DFT results

TiMoAlC [P-6m2, no. 187], 8 GPa by PBE => density of states within about 0.2 eV of the Fermi energy 0.505 states/eV per atom
TaNbMo3 [R3m, no. 160], uniaxial strain ∥ [1-100]: +3.6% by PBE => mean transverse strain ε_trans -1.208 %
Hf2Ti2VN5 [C2/m] by r2SCAN => formation energy -1.83 eV per atom
Ga6Se7 [P2_1/m, no. 11] by PBEsol => formation energy -0.43 eV per atom
CaBAs [C2/m, no. 12] by r2SCAN+D4 => density of states within about 0.2 eV of the Fermi energy 0.706 states/eV per atom
1T-tin disulfide by B3LYP => calculated Eg^dir 2.917 eV; vs measured: smallest direct gap = 2.88 eV (CdI2 type, single crystal, forbidden direct transitions, optical absorption)
NiCrO4 (nickel chromate) [Cmcm, no. 63], +1% uniaxial deformation along [100], cell otherwise fixed by r2SCAN => magnetic moment 0.33 μ_B/atom
3R-MoSSe [R3m] by HSE06@PBE => calculated band-gap energy 1.11 eV; vs measured: MoSSe (P3m1): optical gap = 1.78 eV (film, 1 layer, 0 K, photoluminescence of the neutral exciton)
Ni3As [P63/mmc] by r2SCAN => formation energy -0.09 eV per atom
Ca3SnI8 [P3m1, no. 156], +1% (0001) biaxial strain, out-of-plane dimension fixed by HSE06@PBE => calculated Eg^dir 2.844 eV
GaN (gallium nitride), 16 GPa by HSE06@PBE => calculated Eg^dir 3.805 eV; vs measured: GaN (hexagonal, P63mc) at ambient pressure: band gap = 3.4 eV
cubic cadmium fluoride by GW (G0W0@PBE) => calculated band-gap energy 5.17 eV; vs measured: band gap = 8.0 eV (approximate value)
RuAl2 [I4/mmm], -1.5% uniaxial strain along [100] by PBEsol (remark: without LO-TO splitting) => top zone-centre optical mode 452 1/cm
ordered Sn0.25Ge0.375Si0.375 [Cm, no. 8], uniaxial strain ∥ [001]: +0.8% by r2SCAN => cell length a 13.65 angstrom, unit cell dimension b 4.068 angstrom, lattice constant c 7.192 angstrom, density ρ 4.554 g/cm3, average nearest-neighbor distance 2.476 angstrom, distance from tin to the closest atom in its first coordination shell 2.571 angstrom
GeZrSi2O8 [Amm2, no. 38], 1.5 GPa by HSE06@PBE => calculated Eg^dir 5.423 eV
Mg2AgSn2 [I4_1/amd, no. 141], +2.25% (100) biaxial strain, out-of-plane dimension fixed by PBEsol => average nearest-neighbor distance 2.845 angstrom, distance from silver to the closest atom in its first coordination shell 2.799 angstrom, largest Ag–ligand distance in the first coordination shell 2.909 angstrom
NbVN2 [P3m1] by PET-OMAD-S (machine-learned potential) => atomic volume 9.6 Å³/atom
Bi2S3 (bismuth sulfide), freestanding sheet, in-plane εxx = εyy = +2% by r2SCAN => mh* (harmonic average over directions) 1.737 m_e, strain energy 3.303 meV/atom, mean in-plane stress (σxx + σyy)/2 (negative in compression) 0.652 N/m
MnPd2Ni [Pmm2] by PBEsol => atomic volume 13.2 Å³/atom
ordered In0.25Ga0.75Se0.75S0.25 [P3m1, no. 156] by PET-OMAD-S+D3(BJ) (machine-learned potential) => bulk modulus 38 GPa
GaY2BN4 [Pm, no. 6] by PBEsol => conduction-band effective mass 0.99 m_e
ZnCr2O4 (zinc chromite) [I4_1/amd, no. 141] by PET-OMat-S (machine-learned potential) (remark: doubtful) => Voigt–Reuss–Hill shear modulus 85.22 GPa, E_VRH 219.5 GPa, Poisson's ratio (Voigt–Reuss–Hill average) 0.288, aggregate compressional wave velocity VP 7.504 km/s, aggregate shear-wave velocity VS 4.096 km/s, θD from the mean sound velocity 613.4 K
Nb2CN [R-3m, no. 166], ε_biax = +1% in the (10-10) plane by PET-OMat-S (machine-learned potential) => atomic volume 11.5 Å³/atom
Pd2CoNiO4 [P2/m], -1.5% uniaxial strain along [001] by LDA => magnetic moment 0.08 μ_B/atom
B2 CoFe [Pm-3m], +3% uniaxial strain along [111] by PBEsol => cell length a 2.815 angstrom, density ρ 8.555 g/cm3, average nearest-neighbor distance 2.417 angstrom, distance from iron to the closest atom in its first coordination shell 2.417 angstrom, largest Fe–ligand distance in the first coordination shell 2.497 angstrom, mean transverse strain ε_trans -0.688 %; vs measured: unstrained CoFe (wairauite, Pm-3m): density = 8.23 g/cm³ (calculated from X-ray cell); unstrained CoFe (Pm-3m): a = 2.856 Å
2H-SiC [P63mc], +2% biaxial strain in the (0001) plane by HSE06@PBE => calculated Eg^dir 4.779 eV; vs measured: unstrained SiC (3C, F-43m): smallest direct gap = 6.0 eV (298 K)
Li2S [P63/mmc] by r2SCAN+D3(BJ) => atomic volume 13.6 Å³/atom; vs measured: Li2S (Fm-3m): volume = 15.62 Å³/atom (diffraction)
WMoN2 [Pmm2] by MACE-MPA-0 (machine-learned potential) (remark: without LO-TO splitting) => top zone-centre optical mode 631 1/cm
TaW [Cmmm, no. 65], uniaxial strain ∥ [010]: +2% by PW91 => density of states within about 0.2 eV of the Fermi energy 0.735 states/eV per atom, avg. Fermi velocity vF 6.525 10⁵ m/s
Ba2SrTi3O9 [Amm2, no. 38] by r2SCAN (remark: doubtful: it includes the strain energy of another functional's geometry) => formation energy -3.39 eV per atom
wurtzite indium phosphide [P6_3mc, no. 186], uniaxial strain ∥ [0001]: +3% by PBEsol => mh* (harmonic average over directions) 0.114 m_e, strain energy 7.602 meV/atom, uniaxial normal stress (compression negative) 3.395 GPa; vs measured: InP (P63mc): hole mass = 0.81 m_e (nanostructure, along c, magneto-photoluminescence up to 29 T)
Co2IrPd2Si5 [P4mm, no. 99] by PBEsol => density ρ 8.937 g/cm3, average nearest-neighbor distance 2.470 angstrom, cell length a 2.847 angstrom, lattice constant c 15.21 angstrom, average Ir-site bond length (12 nearest neighbors) 2.668 angstrom